DFT results

PtCuAl3 (I4mm) / PET-OMat-S (machine-learned potential) / volume 14.7 Å³ per atom
trigonal AgLi₂F₃ (No. 164), P = 3 GPa / HSE06 / volume 9.8 Å³ per atom
tetragonal MgHg₂STe₂ (No. 119) / HSE06 / calculated smallest direct gap 0.977 eV
tetragonal Ag₂Au₂Ti₇Zr (No. 107) / PBEsol / volume 17.1 Å³ per atom
hexagonal PtPd₅ (No. 189) / HSE12s / volume 14.9 Å³ per atom
KAlTe2 (P42/m) / mBJ / hole mass (harmonic mean over directions) 1.152 m_e
monoclinic C₃H₉ClSn (No. 11), P = 1 GPa / rVV10 (remark: doubtful) / hole mass (harmonic mean over directions) 2.415 m_e
orthorhombic AlAuZr (No. 74) / LAK (remark: doubtful: the average over energy may be far from the value at the Fermi level itself, and can even change the other way) / density of states within about 0.2 eV of the Fermi level 1.013 states/eV per atom
monoclinic TaCa₃O₆ (No. 12), +4.5% biaxial strain in (100), no Poisson relaxation / AM05 / density of states within about 0.2 eV of the Fermi level 0.902 states/eV per atom / energy relative to the unstrained cell 43.31 meV/atom / mean in-plane stress, positive in tension 10.20 GPa
Cs4KCuO2Te (P4/mmm) / r2SCAN / bulk modulus 20 GPa
tetragonal Cu₂SiTe₄ (No. 121) / HSE06 (remark: doubtful: it includes the strain energy of another functional's geometry) / formation energy -0.06 eV per atom
monoclinic NbTiO₄ (No. 12) / PBEsol / formation energy -2.88 eV per atom
monoclinic C₃₀H₁₈ (No. 14) / HSE06+D3 / shortest distance from C to its first shell of neighbours 1.078 Å / longest distance from C to its first shell of neighbours 1.458 Å
tetragonal Pd₁₁Zr₉ (No. 87), P = 4 GPa / r2SCAN / volume 18.0 Å³ per atom
orthorhombic AgCuPd₆Ca₈ (No. 42), -4.5% biaxial strain in (100), no Poisson relaxation / r2SCAN / density of states within about 0.4 eV of the Fermi level 0.348 states/eV per atom / energy relative to the unstrained cell 42.60 meV/atom / mean in-plane stress, positive in tension -6.900 GPa
tetragonal Ca₂MnO₄ (dicalcium manganate) (No. 139) / r2SCAN (remark: not the ground state) / largest spin moment on one atom 2.685 μB [experiment: ordered moment = 2 μB (tetragonal, for Mn, 4.2 K)]
C26H12F2N2O4 (P21/c) / HSE06+D3 / calculated band gap 2.49 eV
orthorhombic V₂CaS₄ (No. 62) / PBEsol / net magnetic moment 0.57 μB per atom
CrB-type niobium monoboride, biaxially strained by +1.5% in the (001) plane / r2SCAN / volume 11.7 Å³ per atom [experiment: unstrained NbB (Cmcm): volume = 11.39 Å³/atom (diffraction)]
La4Al2O (I4/mmm), +1.2% shear strain between [110] and [001] / HSE06 / calculated band gap 0.00 eV
trigonal KGeBiI₆ (No. 149) / MS0 (remark: doubtful: it includes the strain energy of another functional's geometry) / formation energy -0.76 eV per atom
rhombohedral Ga₂In₅PSb₆ (No. 160), biaxially strained by +1% in the (0001) plane / r2SCAN / calculated band gap 0.00 eV
tetragonal Mn₂LaGeSi (No. 107), biaxially strained by +0.5% in the (001) plane / AM05 / density of states within about 0.2 eV of the Fermi level 0.635 states/eV per atom / spin polarisation near the Fermi level -13.32 % / largest spin moment on one atom 1.833 μB
trigonal GaCo₃Mn₅Nb₃ (No. 156) / PBEsol / lowest optical phonon at the zone centre (negative if imaginary) 103.6 cm⁻¹